First-principles data

Formula; Symmetry; System; experiment; Method; Remark; Result
Ge4SSeTe2; Pm; applied [100]–[010] shear of +1.12%; -; GLLB-SC; -; hole effective mass (harmonic mean over directions) 0.207 m_e
HfSi8Ta3; Amm2; -; -; PBE; -; "density 8.487 g cm⁻³; mean NN distance 2.536 Å; cell parameter a 7.206 Å; b-axis length 3.597 Å; lattice parameter c 14.28 Å; mean bond length between the Ta site and its 10 nearest neighbours 2.729 Å"
SnSi4Ge5; R3m; -2% biaxial strain in the (0001) plane; -; MACE-MPA-0 (machine-learned potential); -; cell volume per atom 22.5 Å^3/atom
Fe3Sn; Fm-3m; ferromagnetic (110) planes stacked antiferromagnetically; Fe3Sn (P63/mmc): volume 13.98 Å³/atom (diffraction); PBEsol; -; cell volume per atom 13.0 Å^3/atom
BiHf2KO6; P4/mmm; -; -; PBE; doubtful: it includes the strain energy of another functional's geometry; formation energy from the elements -2.54 eV per atom
Sc2InN3; P4/mmm; -; -; r2SCAN; -; compression modulus 203 GPa
F4In2Mn; I4/mmm; -; -; HSE06; -; net magnetization 0.71 μ_B/atom
Sb2SeTe2; -; nanosheet; -; SevenNet-l3i5 (machine-learned potential); -; average in-plane Young's modulus Y_2D 33.32 N/m
CrN2Ti; P4/mmm; -; -; LDA; -; theoretical bandgap energy 0.00 eV
ThAl2; P6/mmm; +1.2% uniaxial strain along [0001]; -; MACE-MPA-0 (machine-learned potential); -; "strain-induced change in total energy 0.598 meV per atom; uniaxial stress σ (positive in tension) 0.712 GPa"
HfZr2S6; P-3m1; +1.5% shear strain between [1-100] and [11-20]; -; r2SCAN+D3(BJ); -; theoretical bandgap energy 1.15 eV
MoNi2W; Pmm2; biaxially strained by +0.8% in the (100) plane; -; PBEsol; -; "cell parameter a 2.602 Å; b-axis length 4.278 Å; lattice parameter c 4.652 Å; density 12.74 g cm⁻³; mean NN distance 2.593 Å; shortest bond length from W to its first coordination sphere 2.601 Å"
CoMnPd6; P4/mmm; -; -; MACE-MPA-0 (machine-learned potential); -; cell volume per atom 15.0 Å^3/atom
ZnCl2; R-3m; -; -; r2SCAN+D3(BJ); doubtful: it includes the strain energy of another functional's geometry; structural energy difference relative to the Pna21 form 25.55 meV per atom
AlFe2W; Fm-3m; -; -; r2SCAN; not the ground state; cell volume per atom 12.2 Å^3/atom
L10 FePt; -; biaxially strained by +1% in the (001) plane; unstrained FePt (P4/mmm): net moment 1.7 μB/atom; LDA; -; net magnetization 1.54 μ_B/atom